The neutral tellurium vacancy (next to 3 Ge and 3 Sb) in a sheet of GeSb2Te4 (simulation box of 28 atoms) was studied in HSE06@PBE (remark: doubtful), where its CBM depth below vacuum equals 4.02 eV.
The neutral strontium vacancy in double perovskite Sr2AlTaO6 (40-atom cell, μ_i = μ_i(pure element)) was studied in SevenNet-l3i5 (machine-learned potential), where its formation energy E_f equals 8.02 eV.
Within PBEsol, cadmium incorporated on the aluminum sublattice in cubic ordered Al0.25In0.75As (space group P-43m) (on 1 of 4 sublattice sites) (remark: doubtful: it includes the strain energy of another functional's geometry) is found to have a substitution energy of 1.16 eV.
monoclinic In2Ga4As3N3 (space group Cm) was studied in PBE, where its mass density equals 5.778 g cm⁻³, its average nearest-neighbour interatomic distance equals 2.158 Å, its cell parameter a equals 19.64 Å, its unit-cell parameter b equals 3.727 Å, its c-axis lattice parameter equals 6.089 Å and its conventional unit cell angle β equals 90.78 °.
The (001) surface of C54 TiSi2 (space group Fddd) (10.7 Å film) was studied in r2SCAN, where its average DOS within approximately ±0.2 eV of the Fermi level equals 0.557 states/eV per atom.
A neutral antimony-on-tellurium antisite defect (site 4 of 6) in a sheet of BiSb3Te6 (simulation box of 20 atoms) was studied in PBEsol (remark: doubtful), where its total spin magnetic moment of the cell equals 0.303 μB and its largest on-site spin moment equals 0.029 μB.
Within HSE06, the (100) surface of In3GaTe2Se2 (space group C2) (8.2 Å film) (remark: doubtful: the cells may differ in a second way, such as a distortion that only some of them made, so their differences needn't come from the stated change) is found to have a VBM depth below vacuum of 5.29 eV.
Within PBEsol+D3, the neutral nitrogen vacancy (site 4 of 8) in monoclinic ordered Si0.5Ge2.5N4 (space group Pm) (simulation box of 28 atoms) (remark: doubtful: the moment doesn't fit the electron count, so bands are partly filled on this k-mesh) is found to have a total spin magnetic moment of the cell of 0.555 μB and a largest on-site spin moment of 0.111 μB.
Within WC, monoclinic Ge2Si2N4SO (space group Cm) (remark: doubtful: it includes the strain energy of another functional's geometry) is found to have a mixing energy relative to GeSiN2O and GeSiN2S in the Cm structure of -47.63 meV atom⁻¹.
The neutral cadmium vacancy (next to 3 S and 1 Se) in trigonal ordered CdS0.5Se0.5 (space group P3m1) (32-atom cell, μ_i = μ_i(pure element)) was studied in r2SCAN, where its formation energy E_f equals 4.32 eV.
Within PBEsol, the (010) orthorhombic indium bromide InBr surface (space group Cmcm) (18.1 Å thick layer) is found to have an average nearest-neighbour interatomic distance of 2.983 Å, a vertical distance between the film's topmost and bottommost nuclei of 15.48 Å and a shortest interatomic distance of 2.969 Å.
A neutral O vacancy (next to 4 Zn) in MgZn2O3 (space group P31m) (36-atom cell, from the pure elements) was studied in revPBE (remark: doubtful: it includes the strain energy of another functional's geometry), where its formation energy E_f equals 3.04 eV.
Within vdW-DF-cx, the (001) tetragonal cesium cadmium fluoride Cs2CdF4 surface (space group I4/mmm) (22.3 Å thick layer) is found to have a VBM depth below vacuum of 5.60 eV.
monoclinic niobium tungsten telluride NbWTe4 (space group Cm) was studied in PBE+D3(BJ), where its average DOS within approximately ±0.4 eV of the Fermi level equals 0.472 states/eV per atom.
orthorhombic Y3BiO4S2 (space group Amm2) was studied in TPSS (remark: doubtful), where its directional harmonic mean hole mass ⟨1/m_h*⟩⁻¹ equals 1.374 m_0.
the (001) monoclinic intermetallic FeCoNi surface (space group P2/m) (6.1 Å thick layer) was studied in MACE-MPA-0 (machine-learned potential), where its specific surface energy equals 2.17 J/m².
monoclinic ordered Ge0.5Si1.5C3 (space group Cm) was studied in GFN1-xTB (tight binding), where its incompressibility equals 185 GPa.
the (010) monoclinic In3Al2As4Sb surface (space group Cm) (6.4 Å thick layer) was studied in PBEsol, where its VBM depth below vacuum equals 5.06 eV.
Within vdW-DF-C09, the (111) L12 Ni3Fe surface (space group Pm-3m) (8.1 Å thick layer) (remark: doubtful: it includes the strain energy of another functional's geometry) is found to have a specific surface energy of 2.81 J/m².
N substituting for O (site 3 of 4) in LaScSi2O7 (space group C2) (4.76% N) was studied in r2SCAN, where its total spin magnetic moment of the cell equals 1 μB and its largest on-site spin moment equals 0.573 μB.
A two-dimensional crystal of monoclinic BiSb3S3Te3 (space group Cm) (2 monolayers) was studied in HSE06@PBE (remark: doubtful: the step to a band edge, which was taken from another method's bands, may not hold here), where its theoretical direct band gap equals 0.603 eV.
Within PET-OMat-S (machine-learned potential), the (110) cubic manganese silicide Mn3Si surface (space group Fm-3m) (8.0 Å thick layer) is found to have a specific surface energy of 2.29 J/m².
the (11-20) trigonal ordered InP0.5As0.5 surface (space group P3m1) (8.4 Å thick layer) was studied in revPBE (remark: doubtful: it includes the strain energy of another functional's geometry), where its specific surface energy equals 0.38 J/m².
The (110) surface of LiSn (space group P2/m) (5.4 Å film) was studied in SevenNet-l3i5 (machine-learned potential), where its specific surface energy equals 0.30 J/m².
orthorhombic ruthenium tungsten oxide RuWO5 (space group Pmma) was studied in PBE, where its average DOS within approximately ±0.4 eV of the Fermi level equals 0.207 states/eV per atom.
The neutral selenium vacancy (site 4 of 7) in trigonal GeIn3SbSe7 (space group P3m1) (simulation box of 36 atoms) was studied in HSE06 (remark: doubtful: the step to a band edge, which was taken from another method's bands, may not hold here), where its theoretical HOMO-LUMO gap equals 0.000 eV.
The (10-10) surface of 1T-NiTe2 (space group P-3m1) (10.0 Å film) was studied in PBE, where its work function φ equals 4.75 eV. In the lab, NiTe2 (P-3m1) shows a work function of 4.5 eV (single crystal, (0001) face, 300 K, low-energy cutoff in two-photon photoemission).
rhombohedral titanium aluminum oxide TiAl3O6 (space group R3) was studied in PBEsol, where its average DOS within approximately ±0.4 eV of the Fermi level equals 0.340 states/eV per atom, its electron spin polarization in an energy window around E_F equals 97.63 % and its largest on-site spin moment equals 0.664 μB.
Within PBEsol, BeFeNi2 (space group P4/mmm) is found to have a total magnetic moment per atom of 0.78 Bohr magnetons per atom.
Within PBE+D3(BJ), monoclinic SnSSe (space group C2/m) is found to have a volume of 24.0 Å³/atom.
orthorhombic niobium chromium phosphide NbCrP (space group Pnma) was studied in PBE, where its volume equals 13.6 Å³/atom.
A two-dimensional crystal of monoclinic hafnium zirconium titanium sulfide Hf2ZrTiS8 (space group P2/m) (2 monolayers) was studied in r2SCAN+D3(BJ), where its theoretical direct band gap equals 0.925 eV.